First-principles data

compound & symmetry & method & remark & result & expt. \\
\hline
YZrMn₄ & No. 216 & r²SCAN & - & site magnetic moment (max.) 3.54 Bohr magnetons; volume magnetization μ_0M 0.00 T; Fermi-level spin polarization magnitude 0.0 % & - \\
double perovskite LiLa₂ReO₆ & - & GGA-PBE & - & site magnetic moment (max.) 0.79 Bohr magnetons; volume magnetization μ_0M 0.00 T; min(E_non-FM) − E_FM -3 meV per magnetic atom & - \\
Cd2AuGaO4 & P-3m1 & r²SCAN & - & site magnetic moment (max.) 0.09 Bohr magnetons; volume magnetization μ_0M 0.02 T; Fermi-level spin polarization magnitude 73 %; min(E_non-FM) − E_FM 4.5 meV per magnetic atom & - \\
CrVMoO₆ & No. 12 & r²SCAN & the magnetic order is undecided & site magnetic moment (max.) 2.33 Bohr magnetons; volume magnetization μ_0M 0.13 T; min(E_non-FM) − E_FM -4 meV per magnetic atom & - \\
Ac₂CoMnO₆ & No. 2 & r2SCAN+U & - & site magnetic moment (max.) 2.79 Bohr magnetons; volume magnetization μ_0M 0.57 T; min(E_non-FM) − E_FM 35 meV per magnetic atom & - \\
LaBiCo₂O₆ & No. 99 & r2SCAN+U & - & site magnetic moment (max.) 2.76 Bohr magnetons; volume magnetization μ_0M 0.00 T; min(E_non-FM) − E_FM -198 meV per magnetic atom & - \\
WOF₃ & No. 71 & r2SCAN+rVV10 & - & site magnetic moment (max.) 0.28 Bohr magnetons; volume magnetization μ_0M 0.12 T; Fermi-level spin polarization magnitude 65 %; min(E_non-FM) − E_FM 8 meV per magnetic atom & - \\
potassium chromite (KCrO₂) & No. 194 & r2SCAN+rVV10 & - & site magnetic moment (max.) 2.43 Bohr magnetons; volume magnetization μ_0M 0.00 T; min(E_non-FM) − E_FM -15.1 meV per magnetic atom & - \\
La2NiMnO6 & P21/c & B3LYP & - & site magnetic moment (max.) 2.67 Bohr magnetons; volume magnetization μ_0M 0.48 T; min(E_non-FM) − E_FM 21 meV per magnetic atom & saturation moment per atom 0.425 μB (B-site ordered monoclinic double perovskite, ceramic, 10 K, SQUID-VSM magnetometry); La2NiMnO6 (double perovskite): ordered moment 3 μB (ceramic, for Mn, neutron diffraction) \\
Mn₂(BO₃)(CO₃) & No. 2 & r²SCAN & - & site magnetic moment (max.) 4.15 Bohr magnetons; volume magnetization μ_0M 0.00 T; min(E_non-FM) − E_FM -6.6 meV per magnetic atom & - \\
MoTcCl₇ & No. 12 & r2SCAN+rVV10 & - & site magnetic moment (max.) 1.66 Bohr magnetons; volume magnetization μ_0M 0.00 T & - \\
NaNiF₄ & No. 5 & r2SCAN+U & - & site magnetic moment (max.) 1.74 Bohr magnetons; min(E_non-FM) − E_FM -2 meV per magnetic atom & - \\